Calculations on Sr2CoAu2O6 (I4/mmm) with r²SCAN yield a largest local spin magnetic moment μ_spin of 2.350 μ_B.

With PBE, we obtain for ordered CdIn₁.₅Ga₀.₅O₄ (R3̄m) (+0.8% biaxial strain parallel to (0001)) a lattice constant a of 6.577 angstrom, a c lattice constant of 15.54 angstrom, a mass density of 6.565 g cm⁻³, a mean nearest-neighbour distance of 2.130 angstrom, a shortest O nearest-neighbour distance of 2.073 angstrom and a distance from O to its farthest first-shell neighbor of 2.243 angstrom.

With LDA, we obtain for B₃N₂P (Imm2) a V/N of 7.5 A^3/atom.

With r²SCAN, we obtain for a two-dimensional crystal of indium monosulfide (InS) (εyy = +3.2%, other strain components zero, y in-plane and ⊥ shortest lattice vector) an ionization energy of 6.50 eV.

With r²SCAN, we obtain for Ag₄CTe₆O (P6̄2m) (remark: doubtful: it includes the strain energy of another functional's geometry) a ΔHf of 0.23 eV atom⁻¹.

Calculations on CuAgO (Cmcm) ((100) biaxial strain, ε∥ = +3%, ε⊥ = 0) with PBEsol yield a mean nearest-neighbour distance of 2.007 angstrom, a shortest O nearest-neighbour distance of 1.824 angstrom and a distance from O to its farthest first-shell neighbor of 1.824 angstrom.

With PET-OMAD-S (machine-learned potential), we obtain for Cs2CuScCl6 (P-3m1) a Voigt–Reuss–Hill shear modulus of 7.30 GPa, a Hill-averaged Young's modulus of 19.14 GPa, an elastic stiffness constant C11 of 27.45 GPa, an elastic stiffness constant C12 of 11.24 GPa, an elastic stiffness constant C13 of 7.22 GPa and an elastic stiffness constant C33 of 49.07 GPa.

Calculations on langasite-type Sr₃Ga₃Si₂TaO₁₄ with PBEsol yield a ΔHf of -2.74 eV atom⁻¹.

With LDA, we obtain for MgZnO2 (P3m1) (+2.4% uniaxial strain along [0001]) an E_strain of 2.477 meV/atom and an applied uniaxial stress (σ > 0 for tension) of 3.146 GPa.

With LDA, we obtain for GeC₃O₈ (C2) a harmonic mean of the directional hole effective masses of 2.018 m_e.

As measured, K2TeO3 (P-3) has a = 6.279, c = 7.069 Å (diffraction). Calculations on potassium tellurite (K₂TeO₃) (P3̄) with PBEsol yield a lattice constant a of 6.283 angstrom, a c lattice constant of 6.976 angstrom, a mass density of 3.534 g cm⁻³, a mean nearest-neighbour distance of 2.164 angstrom, a shortest O nearest-neighbour distance of 1.877 angstrom and a distance from O to its farthest first-shell neighbor of 1.877 angstrom.

Calculations on InScO₃ (R3c) ((101̄0) biaxial strain, ε∥ = +1.5%, ε⊥ = 0) with PET-OMAD-S+D3(BJ) (machine-learned potential) yield an E_strain of 6.134 meV/atom and a ⟨σ∥⟩ (tension positive) of 5.282 GPa.

With MACE-MPA-0 (machine-learned potential), we obtain for vanadium monocarbide (VC) (Fm3̄m) (at the lattice parameters of NbC) (remark: without LO-TO splitting) a top zone-centre optical mode of 50 cm-1.

In the lab, unstrained CeO2 (Fm-3m) shows a volume of 13.18 Å³/atom (298 K, diffraction). Calculations on ceria (cerium(IV) oxide) ([111] axis strained uniaxially by +4.5%) with PET-OMat-S (machine-learned potential) yield a V/N of 13.8 A^3/atom.

With PBEsol, we obtain for ordered Ge₀.₂₅Si₀.₇₅O₂ (Cmmm) ((001) biaxial strain, ε∥ = +1.6%, ε⊥ = 0) an effective mass of electrons of 0.40 m_e.

As measured, KNbO3 (Pm-3m) has a C11 of 255 GPa (cubic perovskite), a C12 of 80 GPa (cubic, high-temperature cubic phase) and a C44 of 90 GPa (cubic, high-temperature cubic phase). Calculations on cubic perovskite potassium niobium oxide with PBE yield a Voigt–Reuss–Hill shear modulus of 114.2 GPa, a Hill-averaged Young's modulus of 281.3 GPa, an elastic stiffness constant C11 of 381.3 GPa, an elastic stiffness constant C12 of 72.12 GPa and an elastic stiffness constant C44 of 93.03 GPa.

With PET-MAD-S 1.6 (machine-learned potential), we obtain for Ga₂InB₃N₆ (P3m1) a V/N of 9.2 A^3/atom.

With r2SCAN+rVV10, we obtain for ordered ZrW₀.₅Mo₀.₅S₄ (Pm) (+3% biaxial strain parallel to (001)) an electronic DOS in a window of about ±0.4 eV centered on the Fermi energy of 0.532 states/eV per atom.

Calculations on BaSrTi2Se6 (P4/mmm) with PBE yield a lattice constant a of 5.056 angstrom, a c lattice constant of 10.09 angstrom, a mass density of 5.114 g cm⁻³, a mean nearest-neighbour distance of 2.729 angstrom, a shortest Ti nearest-neighbour distance of 2.508 angstrom and a distance from Ti to its farthest first-shell neighbor of 2.538 angstrom.

Calculations on In₃Sc₄N₇ (R3̄m) (R3̄m atomic arrangement with 43% mixed pairs) with PBE yield a V/N of 12.2 A^3/atom.

In the lab, CrSb2 (I4/mcm) shows a saturation moment per atom of 0.4 μB (saturation moment). Calculations on CuAl2-type chromium diantimonide (FM spin arrangement) with LDA yield a net magnetic moment μ of 0.69 μB/atom.

With PBEsol, we obtain for AlGa₂As₃ (Imm2) ([010] axis strained uniaxially by -0.8%) a lattice constant a of 4.026 angstrom, a lattice parameter b of 11.97 angstrom, a c lattice constant of 5.705 angstrom, a mass density of 4.724 g cm⁻³, a mean nearest-neighbour distance of 2.456 angstrom and a shortest As nearest-neighbour distance of 2.454 angstrom.

With PET-OMat-S (machine-learned potential), we obtain for Mg₂SbBr (P6̄m2) a V/N of 30.7 A^3/atom.

Calculations on Bi₃AlGa₂ (P6₃mc) with PBE (remark: doubtful) yield a Voigt–Reuss–Hill shear modulus of 21.27 GPa, a Hill-averaged Young's modulus of 53.50 GPa, an elastic stiffness constant C11 of 68.45 GPa, an elastic stiffness constant C12 of 26.00 GPa, an elastic stiffness constant C13 of 15.97 GPa and an elastic stiffness constant C33 of 78.47 GPa.

Calculations on ordered Hg₀.₂₅Zn₀.₇₅S₀.₅Te₀.₅ (P3m1) (-1.5% biaxial strain parallel to (0001)) with PET-OMAD-S (machine-learned potential) yield a V/N of 24.3 A^3/atom.

With optB88-vdW, we obtain for gold monochloride (AuCl) (P4₂/ncm) a Voigt–Reuss–Hill shear modulus of 6.84 GPa, a Hill-averaged Young's modulus of 18.45 GPa, an elastic stiffness constant C11 of 27.72 GPa, an elastic stiffness constant C12 of 21.62 GPa and an elastic stiffness constant C13 of 16.14 GPa.

Calculations on TiSi₂N₄ (R3m) with HSE06 yield a calculated direct band gap of 2.921 eV.

With PBE, we obtain for Zn3SeTe2 (P-3m1) an electronic DOS in a window of about ±0.2 eV centered on the Fermi energy of 0.385 states/eV per atom.

Calculations on SnReS4 (P2/m) with PBE yield an electronic DOS in a window of about ±0.2 eV centered on the Fermi energy of 0.615 states/eV per atom.

Calculations on PbSiC₂ (Pmm2) (at the lattice parameters of GeSiC₂) with PBEsol yield an electronic DOS in a window of about ±0.2 eV centered on the Fermi energy of 0.201 states/eV per atom and a Fermi velocity averaged over the Fermi surface of 7.721 10⁵ m/s.

Calculations on Janus SnSSe (P3m1) ([112̄0] axis strained uniaxially by +1.2%) with PBE+D3(BJ) (remark: doubtful) yield an average electronic part of the relative permittivity of 10.38 and an isotropically averaged refractive index n(λ → ∞) of 3.222.

Calculations on AlIn₂As₃ (P3m1) with SevenNet-l3i5 (machine-learned potential) yield a ΔHf of -0.30 eV atom⁻¹.